Calculated properties

Formula & Space group & Case & Functional & Remark & Calculated least direct gap [eV] & observed \\
\hline
BaHo$_{2}$ZnO$_{5}$ & #62 & - & B3LYP & 4f levels left out & 5.08 & - \\
Rb$_{2}$Cu$_{2}$TiS$_{4}$ & #132 & on the r2SCAN structure & CAM-B3LYP & - & 5.85 & - \\
KSbSe$_{2}$ & #2 & - & r2SCAN+rVV10 & - & 1.72 & - \\
Sm$_{4}$GaSbS$_{9}$ & #41 & on the r2SCAN structure & B3LYP & 4f levels left out & 3.55 & band gap = 2.23 eV (orthorhombic) \\
tetragonal scheelite BiVO$_{4}$ & - & - & SCAN & - & 2.52 & - \\
chalcopyrite MnGeAs$_{2}$ & - & - & r2SCANh & - & 2.00 & - \\
YVO4 & I41/amd & on the r2SCAN structure & CAM-B3LYP & - & 7.63 & band gap = 3.8 eV (zircon, single crystal, optical absorption and reflectance) \\
Ba3Sr2Ti5O15 & C2/m & - & r2SCAN+D4 & - & 2.33 & Ba0.6Sr0.4TiO3 (alloy, Pm-3m): smallest direct gap = 3.55 eV (film, optical transmission) \\
gamma-Ni$_{2}$SiO$_{4}$ & - & - & r2SCAN+D4 & - & 2.67 & - \\
Ba$_{2}$TiO$_{4}$ & #14 & - & AM05 & - & 4.45 & - \\
xenotime YPO4 & I41/amd & on the r2SCAN structure & PBEsol-1/2 & - & 8.56 & optical gap = 8.55 eV (powder, 7 K, exciton peak in VUV luminescence excitation spectrum) \\
antifluorite Na2S & Fm-3m & - & B3LYP & - & 3.87 & - \\
CsCuZrS$_{3}$ & #63 & on the r2SCAN structure & LC-ωPBE & - & 6.13 & band gap = 1.42 eV (diffuse reflectance) \\
B$_{4}$C & #8 & - & AM05 & - & 3.00 & B4C (rhombohedral, R-3m): band gap = 2.1 eV (298 K, listed as direct) \\
Na$_{2}$CdSnS$_{4}$ & #5 & - & r2SCAN0 & - & 4.04 & - \\
Ga$_{2}$SnGeS$_{6}$ & #43 & on the r2SCAN+rVV10 structure & LAK & - & 1.82 & - \\
β-Ag$_{2}$MoO$_{4}$ & - & on the r2SCAN structure & LAK & - & 2.62 & optical gap = 3.38 eV (the highest of five samples, the lowest being 3.30 eV, at an unstated temperature, by diffuse reflectance, on a powder) \\
RbH$_{2}$PO$_{4}$ & #122 & - & B3LYP & - & 7.32 & - \\
NaSmP$_{2}$S$_{6}$ & #14 & on the r2SCAN structure & mBJ & 4f levels left out & 3.56 & - \\
Fe$_{2}$Ge$_{3}$ & #116 & - & HSE06+D3 & - & 0.34 & - \\
RuGa2 & Fddd & - & revPBE+D3 & - & 0.94 & - \\
Cr$_{2}$O$_{3}$ & #167 & on the r2SCAN+U structure & LC-ωPBE & - & 10.21 & Cr2O3 (corundum, R-3c): smallest direct gap = 3.2 eV (film, 300 K, UV-Vis-IR absorption) \\
tetragonal AgInS$_{2}$ & - & on the r2SCAN structure & DD-r2SCANH with spin-orbit coupling & - & 1.73 & band gap = 1.9 eV (chalcopyrite, 298 K, low-temperature form) \\
Tl3TaS4 & I-43m & - & HSE06+D3 & - & 3.18 & band gap = 2.6 eV \\
rhombohedral perovskite CsGeCl$_{3}$ & - & - & r2SCANh & - & 3.01 & - \\
9R-BaRuO3 & R-3m & - & r2SCAN0 & - & 2.13 & - \\
orthorhombic LuFeO$_{3}$ & #62 & - & r2SCANh & - & 3.11 & optical gap = 2.06 eV (orthorhombic perovskite, powder, UV-visible absorbance) \\
Cs$_{3}$Nb$_{2}$AsSe$_{11}$ & #9 & on the r2SCAN+rVV10 structure & r2SCAN0 & - & 2.87 & - \\
Pb$_{3}$Bi(PO$_{4}$)$_{3}$ & #9 & on the r2SCAN structure & B3LYP & - & 5.52 & - \\
orthorhombic PdSe$_{2}$ & #61 & on the r2SCAN structure & r2SCAN0 & - & 2.34 & - \\
K$_{2}$CuGa$_{3}$Se$_{6}$ & #15 & on the r2SCAN+rVV10 structure & mTASK & - & 2.44 & - \\
beta-FeSO$_{4}$ & - & - & HSE06+D3 & D3 may have made this false & 4.01 & - \\